## rhombohedral RbClO3 (R3m)
PBE0 results
lattice parameter a: 6.030 Å
lattice parameter c: 9.049 Å
observed: a = 6.092, c = 8.129 Å (KBrO3 type)

## Nd2Zr2O7 (Fd-3m)
r²SCAN0 results
lattice parameter a: 10.665 Å
observed: a = 10.691 Å (cubic pyrochlore, 300 K, powder XRD)

## trigonal BiTeI (P3m1)
r²SCAN+D3 results
lattice parameter a: 4.363 Å
lattice parameter c: 7.025 Å
observed: a = 4.31, c = 6.83 Å (CdI2 type (C6))

## tetragonal La3Si2 (P4/mbm)
optB86b-vdW results
lattice parameter a: 7.879 Å
lattice parameter c: 4.403 Å
observed: a = 7.87, c = 4.5 Å

## δ-Er2S3 (P2_1/m)
r²SCAN0 results
lattice parameter a: 10.061 Å
unit cell dimension b: 3.972 Å
lattice parameter c: 17.450 Å
lattice angle β: 98.65 degrees

## α-MnMoO4
vdW-DF2 results
lattice parameter a: 10.687 Å
unit cell dimension b: 9.701 Å
lattice parameter c: 7.257 Å
lattice angle β: 106.15 degrees
observed: a = 10.469, b = 9.516, c = 7.143 Å (single crystal, single-crystal X-ray diffraction, on the paper's own axes)

## B2 RuAl (Pm-3m)
MS2 results
lattice parameter a: 2.979 Å
observed: a = 2.992 Å (quoted from Fleischer et al.)

## orthorhombic OsSb2 (Pnnm)
DFT-LDA results
lattice parameter a: 5.918 Å
unit cell dimension b: 6.649 Å
lattice parameter c: 3.187 Å
observed: a = 5.912, c = 3.196 Å (on the paper's own axes)

## tetragonal HgF (I4/mmm)
DFT-LDA results
lattice parameter a: 3.536 Å
lattice parameter c: 10.886 Å
observed: a = 3.67, c = 10.9 Å (D3_1 type)

## 1T-ZrS2 (P-3m1)
SCAN results
lattice parameter a: 3.692 Å
lattice parameter c: 6.086 Å
observed: a = 3.69, c = 5.87 Å (CdI2 type)

## monoclinic ZnB12O14(OH)10 (P2_1/c)
revTPSS results
lattice parameter a: 11.693 Å
unit cell dimension b: 8.673 Å
lattice parameter c: 8.739 Å
lattice angle β: 101.90 degrees

## α-CsCl (Pm-3m)
BLYP results
lattice parameter a: 4.316 Å
observed: a = 4.12 Å

## C15 ZrFe2 (Fd-3m)
r2SCAN meta-GGA results
lattice parameter a: 7.101 Å
observed: a = 7.07 Å (cubic)

## barite (BaSO4)
r²SCAN+D4 results
lattice parameter a: 8.872 Å
unit cell dimension b: 5.428 Å
lattice parameter c: 7.147 Å
observed: a = 8.881, b = 5.454, c = 7.157 Å (293 K, diffraction, on the paper's own axes)

## m-HfO2
optB86b-vdW results
lattice parameter a: 5.108 Å
unit cell dimension b: 5.206 Å
lattice parameter c: 5.276 Å
lattice angle β: 99.34 degrees
observed: a = 5.116, b = 5.172, c = 5.295 Å (on the paper's own axes)

## orthorhombic Sb2Se3
HSEsol results
lattice parameter a: 11.945 Å
unit cell dimension b: 3.947 Å
lattice parameter c: 11.514 Å
observed: a = 11.741, b = 3.962, c = 11.585 Å (orthorhombic, 40 K, Pnma setting, powder XRD, on the paper's own axes)

## crednerite (CuMnO2)
AM05 results
lattice parameter a: 5.556 Å
unit cell dimension b: 2.845 Å
lattice parameter c: 5.862 Å
lattice angle β: 103.71 degrees
observed: a = 5.592, b = 2.883, c = 5.892 Å (on the paper's own axes)

## AlTi4N3 MAX phase
HSE06+D3 results
lattice parameter a: 2.927 Å
lattice parameter c: 22.951 Å
observed: a = 2.99, c = 23.37 Å

## monoclinic CaCuP2O7 (P2_1/c)
B3LYP results
lattice parameter a: 5.289 Å
unit cell dimension b: 8.143 Å
lattice parameter c: 13.475 Å
lattice angle β: 110.66 degrees

## cubic MnGa4 (Im-3m)
BLYP results
lattice parameter a: 5.717 Å
observed: a = 5.596 Å (cubic PtHg4 type, 300 K, powder X-ray diffraction)

## monoclinic KOH (P2_1/c)
B3LYP results
lattice parameter a: 6.064 Å
unit cell dimension b: 3.990 Å
lattice parameter c: 8.056 Å
lattice angle β: 114.46 degrees
observed: a = 5.947 Å (77 K, neutron powder diffraction, on the paper's own axes)

## KOs2O6 (Fd-3m)
r²SCAN+D4 results
lattice parameter a: 10.072 Å
observed: a = 10.099 Å (β-pyrochlore)

## tetragonal GdVO4 (I4_1/amd)
r²SCAN+D3 results
lattice parameter a: 7.190 Å
lattice parameter c: 6.329 Å
observed: a = 7.199, c = 6.335 Å (powder)

## Ba4Ag3Ge20 (Pm-3n)
r²SCAN0 results
lattice parameter a: 10.830 Å
observed: a = 10.84 Å (diffraction)

## cyclohexasulfur (S)
rVV10 results
lattice parameter a: 10.702 Å
lattice parameter c: 4.221 Å
observed: a = 10.818, c = 4.28 Å (rhombohedral, S6 rings, 298 K, X-ray diffraction)

## NdIr2 (Fd-3m)
r²SCAN+D4 results
lattice parameter a: 7.626 Å
observed: a = 7.605 Å (C15 Cu2Mg type)

## diamond-cubic Ge (Fd-3m)
GGA-PBEsol results
lattice parameter a: 5.674 Å
observed: a = 5.65 Å (diamond, 290 K)

## zinc-blende BeS (F-43m)
r²SCAN-L results
lattice parameter a: 4.863 Å
observed: a = 4.86 Å (sphalerite, powder)

## Zr2SnC MAX phase (P63/mmc)
r2SCAN meta-GGA results
lattice parameter a: 3.375 Å
lattice parameter c: 14.659 Å
observed: a = 3.358, c = 14.57 Å (211 MAX phase)

## CdI2-type VCl2 (P-3m1)
r²SCAN+U+rVV10 results
lattice parameter a: 3.585 Å
lattice parameter c: 5.802 Å
observed: a = 3.601, c = 5.835 Å (CdI2 type)

## C15 ZrV2
SCAN results
lattice parameter a: 7.395 Å
observed: a = 7.442 Å (C15)

## Li3Al2 (R-3m)
revPBE results
lattice parameter a: 4.493 Å
lattice parameter c: 14.259 Å
observed: a = 4.508, c = 14.259 Å